Relaxed structures from a DFT study of interstitial F in C (Fd-3m)

They can include metastable forms and reference structures, such as a clean host or a free molecule. Learned potentials proposed many of the starting structures, and made any amorphous part.

A periodic cell (C128F, charge +1), relaxed in r2SCAN with forces of up to 0.38 eV/Å left:
129
Lattice="7.1195 -7.1195 0 7.1195 0 7.1195 0 -7.1195 7.1195" pbc="T T T"
F 6.779 -6.954 0.187
C 4.905 -4.005 1.336
C 3.119 -2.223 1.333
C 1.419 -0.408 1.399
C 6.76 -5.628 1.489
C 7.563 -8.428 2.212
C 5.822 -6.655 2.237
C 4.011 -4.898 2.22
C 2.224 -3.114 2.219
C 6.689 -7.552 3.121
C 4.905 -5.782 3.114
C 3.114 -4.01 3.109
C 1.33 -2.222 3.103
C 4.887 -2.234 3.097
C 3.122 -0.441 3.121
C 8.485 -5.754 3.161
C 6.683 -3.962 3.157
C 7.563 -10.234 4.003
C 9.334 -8.455 3.996
C 5.795 -8.448 4.006
C 4.013 -6.673 4.006
C 7.577 -6.664 4.017
C 2.224 -4.899 4.004
C 5.789 -4.893 4.009
C 3.996 -3.124 3.994
C 4.822 -0.471 4.815
C 6.682 -9.342 4.896
C 4.905 -7.56 4.897
C 8.459 -7.562 4.897
C 3.119 -5.786 4.895
C 6.682 -5.78 4.9
C 10.244 -5.781 4.903
C 1.33 -4.015 4.895
C 4.887 -4.022 4.884
C 8.464 -3.992 4.911
C 6.655 -2.255 4.863
C 3.091 -2.24 4.878
C 7.563 -12.025 5.808
C 5.795 -10.231 5.789
C 9.333 -10.241 5.783
C 7.568 -8.452 5.786
C 11.082 -8.48 5.758
C 4.016 -8.449 5.789
C 2.235 -6.67 5.803
C 5.792 -6.672 5.787
C 9.347 -6.673 5.786
C 4.003 -4.901 5.786
C 7.571 -4.893 5.789
C 5.763 -3.15 5.768
C 6.418 -0.738 6.38
C 4.82 -2.305 6.647
C 6.689 -11.117 6.685
C 4.905 -9.341 6.678
C 8.459 -9.341 6.676
C 3.13 -7.558 6.68
C 6.682 -7.562 6.676
C 10.231 -7.57 6.667
C 4.903 -5.783 6.676
C 8.462 -5.783 6.677
C 12.026 -5.812 6.667
C 1.415 -5.721 6.708
C 3.121 -3.999 6.677
C 6.676 -4.011 6.67
C 10.246 -4.004 6.68
C 8.452 -2.22 6.683
C 12.801 -8.586 7.497
C 5.822 -12.001 7.583
C 9.396 -11.963 7.589
C 11.1 -10.257 7.564
C 4.014 -10.232 7.565
C 7.576 -10.221 7.574
C 5.791 -8.451 7.566
C 9.347 -8.452 7.565
C 2.236 -8.435 7.568
C 4.018 -6.667 7.571
C 7.569 -6.673 7.565
C 11.129 -6.682 7.556
C 5.789 -4.895 7.566
C 9.352 -4.895 7.564
C 7.566 -3.12 7.559
C 7.868 -13.517 7.838
C 12.024 -7.572 8.426
C 6.672 -2.229 8.423
C 8.484 -11.077 8.484
C 6.682 -9.338 8.458
C 10.243 -9.335 8.457
C 4.903 -7.562 8.455
C 8.462 -7.561 8.454
C 3.151 -5.764 8.474
C 6.681 -5.784 8.454
C 10.244 -5.787 8.451
C 4.902 -4.003 8.455
C 8.46 -4.006 8.452
C 5.789 -10.229 9.345
C 12.91 -10.23 9.341
C 4.004 -8.452 9.338
C 7.571 -8.448 9.345
C 11.139 -8.447 9.342
C 5.789 -6.672 9.343
C 9.351 -6.673 9.343
C 7.568 -4.895 9.343
C 9.397 -13.768 9.397
C 11.144 -12 9.357
C 7.606 -11.911 9.446
C 9.365 -10.205 9.362
C 10.253 -11.109 10.249
C 8.464 -9.327 10.246
C 12.029 -9.336 10.235
C 6.675 -7.567 10.226
C 10.246 -7.558 10.234
C 4.902 -5.783 10.235
C 8.46 -5.786 10.231
C 6.681 -4.005 10.232
C 11.102 -13.794 11.102
C 12.91 -12.016 11.127
C 7.57 -10.22 11.137
C 11.139 -10.225 11.133
C 5.764 -8.469 11.089
C 9.354 -8.443 11.132
C 7.566 -6.678 11.117
C 9.365 -11.995 11.152
C 12.029 -11.123 12.021
C 10.246 -9.335 12.022
C 8.452 -7.555 12.017
C 6.672 -5.814 12.008
C 12.806 -13.86 12.774
C 11.139 -12.016 12.911
C 9.354 -10.225 12.914
C 7.561 -8.501 12.856

A periodic cell (C128F, net moment 1 μB), relaxed in r2SCAN with forces of up to 0.36 eV/Å left:
129
Lattice="7.1195 -7.1195 0 7.1195 0 7.1195 0 -7.1195 7.1195" pbc="T T T"
F 6.799 -6.956 0.179
C 4.904 -4.005 1.333
C 3.117 -2.221 1.33
C 1.427 -0.406 1.402
C 6.746 -5.634 1.484
C 7.567 -8.426 2.208
C 5.816 -6.652 2.234
C 4.01 -4.897 2.222
C 2.223 -3.112 2.219
C 6.689 -7.551 3.116
C 4.904 -5.785 3.113
C 3.113 -4.009 3.109
C 1.329 -2.22 3.103
C 4.889 -2.233 3.096
C 3.129 -0.441 3.124
C 8.483 -5.755 3.156
C 6.682 -3.965 3.154
C 7.564 -10.235 4.003
C 9.336 -8.454 3.997
C 5.795 -8.447 4.004
C 4.011 -6.671 4.006
C 7.577 -6.663 4.014
C 2.223 -4.899 4.006
C 5.787 -4.893 4.008
C 3.997 -3.123 3.995
C 4.823 -0.465 4.818
C 6.682 -9.342 4.896
C 4.904 -7.56 4.895
C 8.459 -7.561 4.896
C 3.117 -5.788 4.897
C 6.682 -5.78 4.899
C 10.245 -5.781 4.903
C 1.33 -4.016 4.898
C 4.889 -4.022 4.885
C 8.465 -3.993 4.908
C 6.667 -2.262 4.857
C 3.091 -2.238 4.88
C 7.567 -12.03 5.811
C 5.795 -10.234 5.79
C 9.336 -10.241 5.784
C 7.569 -8.452 5.786
C 11.084 -8.479 5.759
C 4.015 -8.449 5.789
C 2.231 -6.668 5.803
C 5.791 -6.671 5.786
C 9.347 -6.673 5.786
C 4.004 -4.899 5.785
C 7.57 -4.893 5.788
C 5.766 -3.148 5.768
C 6.365 -0.78 6.336
C 6.688 -11.122 6.686
C 4.905 -9.343 6.678
C 8.458 -9.342 6.676
C 3.127 -7.558 6.679
C 6.682 -7.562 6.676
C 10.232 -7.57 6.667
C 4.903 -5.784 6.676
C 8.461 -5.782 6.676
C 12.026 -5.808 6.667
C 1.424 -5.718 6.711
C 3.127 -3.996 6.678
C 6.676 -4.009 6.67
C 10.244 -4.002 6.679
C 4.821 -2.302 6.653
C 8.45 -2.216 6.677
C 12.798 -8.576 7.5
C 5.816 -12.004 7.586
C 9.401 -11.96 7.582
C 11.101 -10.256 7.562
C 4.011 -10.232 7.567
C 7.576 -10.224 7.574
C 5.791 -8.452 7.567
C 9.347 -8.452 7.565
C 2.231 -8.435 7.57
C 4.018 -6.668 7.57
C 7.57 -6.672 7.566
C 11.129 -6.681 7.557
C 5.79 -4.894 7.565
C 9.351 -4.894 7.565
C 7.566 -3.115 7.558
C 7.921 -13.471 7.887
C 12.025 -7.572 8.43
C 6.669 -2.221 8.422
C 8.483 -11.082 8.482
C 6.682 -9.339 8.457
C 10.244 -9.335 8.457
C 4.903 -7.562 8.454
C 8.462 -7.562 8.455
C 3.156 -5.765 8.473
C 6.681 -5.783 8.455
C 10.244 -5.787 8.451
C 4.903 -4.001 8.455
C 8.458 -4.004 8.451
C 5.787 -10.23 9.345
C 12.912 -10.226 9.34
C 4.005 -8.453 9.339
C 7.57 -8.45 9.345
C 11.137 -8.444 9.342
C 5.79 -6.673 9.344
C 9.351 -6.673 9.344
C 7.568 -4.894 9.344
C 9.403 -13.776 9.398
C 11.147 -12.001 9.356
C 7.594 -11.916 9.441
C 9.363 -10.206 9.36
C 10.252 -11.11 10.247
C 8.464 -9.33 10.244
C 12.027 -9.335 10.234
C 6.676 -7.568 10.228
C 10.244 -7.559 10.236
C 4.903 -5.783 10.236
C 8.458 -5.787 10.234
C 6.68 -4.004 10.234
C 11.102 -13.795 11.102
C 12.912 -12.017 11.131
C 7.572 -10.229 11.129
C 11.138 -10.225 11.132
C 5.766 -8.47 11.091
C 9.351 -8.443 11.134
C 7.566 -6.679 11.122
C 9.364 -11.998 11.151
C 12.027 -11.124 12.022
C 10.245 -9.336 12.021
C 8.45 -7.56 12.022
C 6.669 -5.816 12.016
C 12.802 -13.856 12.783
C 7.551 -8.508 12.849
C 11.138 -12.015 12.913
C 9.352 -10.223 12.915

A periodic cell (C128F, net moment 1 μB), relaxed in r2SCAN with forces of up to 0.62 eV/Å left:
129
Lattice="7.1195 -7.1195 0 7.1195 0 7.1195 0 -7.1195 7.1195" pbc="T T T"
C 6.668 -5.783 1.331
C 4.88 -4 1.332
C 3.095 -2.216 1.305
C 1.343 -0.442 1.305
C 7.568 -8.436 2.221
C 5.775 -6.669 2.224
C 3.991 -4.891 2.225
C 2.217 -3.103 2.222
C 6.669 -7.555 3.115
C 4.881 -5.784 3.115
C 8.45 -5.78 3.114
C 3.104 -4 3.115
C 6.657 -4.007 3.111
C 1.333 -2.211 3.114
C 4.874 -2.219 3.104
C 3.113 -0.429 3.12
C 7.563 -10.22 4.013
C 5.775 -8.437 4.016
C 9.338 -8.443 4.006
C 3.988 -6.676 4.006
C 7.555 -6.669 4.006
C 2.217 -4.894 4.011
C 5.764 -4.897 4.007
C 3.987 -3.111 4.005
C 6.668 -9.331 4.903
C 4.868 -7.558 4.908
C 8.447 -7.556 4.898
C 3.089 -5.816 4.899
C 6.659 -5.784 4.899
C 10.226 -5.776 4.9
C 1.332 -4 4.902
C 4.874 -4.011 4.9
C 8.432 -4.021 4.886
C 3.106 -2.217 4.897
C 6.635 -2.234 4.88
C 4.884 -0.438 4.896
C 3.966 -8.516 5.72
C 2.098 -6.742 5.661
C 7.562 -12.011 5.793
C 5.775 -10.221 5.794
C 9.338 -10.229 5.79
C 7.556 -8.445 5.79
C 11.114 -8.447 5.787
C 5.772 -6.662 5.812
C 9.335 -6.667 5.787
C 3.991 -4.904 5.814
C 7.546 -4.894 5.786
C 5.761 -3.116 5.784
C 2.723 -7.979 6.265
C 6.668 -11.118 6.678
C 4.869 -9.332 6.672
C 8.448 -9.338 6.678
C 6.669 -7.553 6.681
C 10.225 -7.559 6.677
C 1.33 -5.807 6.664
C 8.445 -5.779 6.676
C 12.005 -5.779 6.676
C 4.977 -5.699 6.729
C 3.113 -3.996 6.688
C 6.671 -3.989 6.683
C 10.217 -4.007 6.669
C 8.37 -2.294 6.66
C 4.884 -2.218 6.678
C 6.658 -0.447 6.667
F 3.282 -6.879 7.202
C 2.122 -8.556 7.504
C 7.556 -13.795 7.557
C 5.774 -12.009 7.565
C 9.364 -12 7.585
C 3.988 -10.231 7.557
C 7.554 -10.228 7.565
C 11.121 -10.219 7.576
C 5.769 -8.428 7.565
C 9.334 -8.447 7.568
C 12.893 -8.447 7.565
C 7.559 -6.663 7.571
C 11.114 -6.669 7.566
C 9.332 -4.89 7.566
C 5.83 -4.83 7.585
C 7.528 -3.13 7.563
C 4.284 -6.381 7.857
C 6.656 -9.336 8.448
C 8.449 -11.121 8.454
C 10.226 -9.334 8.458
C 8.444 -7.558 8.455
C 12.005 -7.559 8.455
C 4.954 -7.52 8.518
C 6.696 -5.757 8.475
C 10.223 -5.78 8.454
C 4.912 -3.953 8.486
C 8.447 -3.996 8.456
C 6.672 -2.209 8.458
C 3.19 -5.634 8.608
C 7.555 -12.013 9.34
C 5.766 -10.23 9.339
C 9.331 -10.227 9.344
C 3.989 -8.425 9.332
C 7.543 -8.449 9.336
C 11.114 -8.445 9.347
C 9.332 -6.668 9.344
C 9.369 -13.769 9.352
C 11.141 -11.912 9.442
C 12.911 -10.198 9.361
C 5.818 -6.65 9.392
C 7.572 -4.877 9.357
C 8.431 -9.349 10.213
C 12.009 -9.325 10.245
C 6.663 -7.553 10.236
C 10.217 -7.564 10.228
C 8.445 -5.778 10.237
C 6.678 -3.985 10.247
C 10.23 -11.084 10.269
C 4.908 -5.749 10.278
C 11.12 -13.78 11.135
C 9.333 -12.008 11.127
C 7.54 -10.239 11.114
C 11.116 -10.232 11.121
C 5.759 -8.451 11.115
C 9.308 -8.47 11.083
C 7.519 -6.672 11.095
C 12.91 -11.994 11.152
C 8.358 -7.579 11.928
C 12.008 -11.111 12.025
C 10.215 -9.39 11.964
C 6.668 -5.778 12.021
C 12.891 -13.788 12.907
C 11.114 -12.008 12.908
C 9.309 -10.268 12.885
C 7.506 -8.476 12.877

A periodic cell (C128F, charge -1), relaxed in r2SCAN with forces of up to 0.50 eV/Å left:
129
Lattice="7.1195 -7.1195 0 7.1195 0 7.1195 0 -7.1195 7.1195" pbc="T T T"
C 6.668 -5.784 1.331
C 4.878 -3.997 1.33
C 3.092 -2.205 1.302
C 1.345 -0.443 1.309
C 7.567 -8.436 2.222
C 5.773 -6.668 2.227
C 3.991 -4.889 2.226
C 2.219 -3.099 2.22
C 6.668 -7.556 3.118
C 4.878 -5.785 3.12
C 8.451 -5.779 3.11
C 3.103 -3.999 3.117
C 6.657 -4.005 3.109
C 1.333 -2.211 3.114
C 4.873 -2.215 3.103
C 3.113 -0.427 3.117
C 7.562 -10.219 4.015
C 5.771 -8.436 4.02
C 9.338 -8.442 4.005
C 3.985 -6.678 4.012
C 7.554 -6.668 4.006
C 2.218 -4.895 4.016
C 5.765 -4.896 4.007
C 3.987 -3.11 4.005
C 6.665 -9.331 4.903
C 4.865 -7.561 4.914
C 8.447 -7.556 4.897
C 3.09 -5.816 4.909
C 6.657 -5.784 4.902
C 10.226 -5.775 4.899
C 1.332 -4.001 4.904
C 4.874 -4.012 4.901
C 8.434 -4.025 4.887
C 3.105 -2.217 4.897
C 6.632 -2.231 4.883
C 4.884 -0.436 4.896
C 3.953 -8.522 5.714
C 2.103 -6.744 5.676
C 7.564 -12.012 5.795
C 5.772 -10.217 5.795
C 9.338 -10.229 5.792
C 7.555 -8.444 5.791
C 11.114 -8.447 5.787
C 5.77 -6.661 5.815
C 9.334 -6.666 5.787
C 3.994 -4.904 5.818
C 7.545 -4.894 5.786
C 5.761 -3.116 5.783
C 2.649 -8.035 6.205
C 6.666 -11.117 6.676
C 4.866 -9.325 6.669
C 8.447 -9.337 6.678
C 6.668 -7.552 6.684
C 10.224 -7.557 6.676
C 1.337 -5.804 6.665
C 8.445 -5.777 6.676
C 12.005 -5.777 6.675
C 4.985 -5.69 6.737
C 3.113 -3.998 6.689
C 6.674 -3.986 6.683
C 10.215 -4.006 6.667
C 8.377 -2.285 6.654
C 4.885 -2.218 6.678
C 6.656 -0.447 6.667
F 3.36 -6.933 7.187
C 2.119 -8.545 7.499
C 7.56 -13.793 7.558
C 5.774 -12.007 7.565
C 9.363 -12.006 7.583
C 3.986 -10.224 7.556
C 7.553 -10.229 7.565
C 11.121 -10.218 7.575
C 5.766 -8.425 7.569
C 9.334 -8.447 7.568
C 12.893 -8.446 7.566
C 7.56 -6.661 7.572
C 11.113 -6.668 7.566
C 9.333 -4.888 7.566
C 5.836 -4.824 7.585
C 7.525 -3.13 7.562
C 4.296 -6.363 7.87
C 6.655 -9.333 8.448
C 8.45 -11.123 8.453
C 10.225 -9.335 8.459
C 8.444 -7.557 8.456
C 12.005 -7.559 8.457
C 4.966 -7.508 8.529
C 6.7 -5.756 8.477
C 10.223 -5.779 8.456
C 4.911 -3.952 8.486
C 8.446 -3.992 8.455
C 6.673 -2.211 8.457
C 3.188 -5.64 8.598
C 9.367 -13.77 9.347
C 7.553 -12.013 9.339
C 5.765 -10.227 9.338
C 9.33 -10.229 9.345
C 3.992 -8.42 9.329
C 7.543 -8.447 9.338
C 11.113 -8.446 9.348
C 9.332 -6.669 9.346
C 11.135 -11.917 9.436
C 12.91 -10.195 9.362
C 5.825 -6.65 9.399
C 7.576 -4.875 9.359
C 8.432 -9.348 10.209
C 12.008 -9.33 10.246
C 10.214 -7.567 10.229
C 6.667 -7.55 10.24
C 8.445 -5.779 10.24
C 6.678 -3.984 10.248
C 10.229 -11.089 10.264
C 4.909 -5.749 10.279
C 11.12 -13.779 11.134
C 9.33 -12.008 11.124
C 7.54 -10.239 11.114
C 11.119 -10.242 11.113
C 5.76 -8.45 11.116
C 9.306 -8.473 11.082
C 7.517 -6.67 11.098
C 12.909 -11.992 11.155
C 8.366 -7.582 11.939
C 12.007 -11.109 12.021
C 10.211 -9.387 11.968
C 6.67 -5.778 12.02
C 12.892 -13.787 12.908
C 11.114 -12.006 12.908
C 9.308 -10.272 12.881
C 7.5 -8.474 12.877
